Calculated properties

When FeCoSn3Si [C2] is calculated with PET-OMat-S (machine-learned potential), the bulk elastic modulus is 104 GPa.
When Cd2Zn2Se3Te [#5] is calculated with Stillinger-Weber (force field), the bulk elastic modulus is 60 GPa.
We ran GGA-PBEsol on Zr5In [#189] and found that its bulk elastic modulus is 102 GPa.
When Zn2GeTe4 [I-4] is calculated with HSEsol, the bulk elastic modulus is 38 GPa.
We ran GGA-PBEsol on NaScTiPbO6 [R3] and found that its bulk elastic modulus is 136 GPa.
When RbBrCl2 [#166] is calculated with GGA-PBEsol, the bulk elastic modulus is 13 GPa.
When MnSTe [#216] is calculated with PET-OMat-S (machine-learned potential), the bulk elastic modulus is 53 GPa.
When K2Na2HgAs2 [#166] is calculated with GGA-PBEsol, the bulk elastic modulus is 18 GPa.
When Ta5Mo3 [Pmm2] is calculated with GGA-PBEsol, the bulk elastic modulus is 233 GPa.
We ran r²SCAN on VAu [Pmma] and found that its bulk elastic modulus is 193 GPa.
We ran MACE-MPA-0 (machine-learned potential) on Mg2ZrS2O2 [#8] and found that its bulk elastic modulus is 69 GPa.
We ran GGA-PBEsol on wurtzite BeTe and found that its bulk elastic modulus is 60 GPa. Experiment gives BeTe (zinc blende (B3), F-43m) a bulk modulus of 66.8 GPa (powder, 300 K).
We ran MACE-MPA-0 (machine-learned potential) on FeCo3Ga4 [#123] and found that its bulk elastic modulus is 158 GPa.
We ran PET-OMat-S (machine-learned potential) on Ba2Ag [Amm2] and found that its bulk elastic modulus is 13 GPa.
We ran r²SCAN on SrPt2Hg3 [#191] and found that its bulk elastic modulus is 88 GPa.
We ran PET-OMat-S (machine-learned potential) on CuAgHgSiTe4 [#82] and found that its bulk elastic modulus is 42 GPa.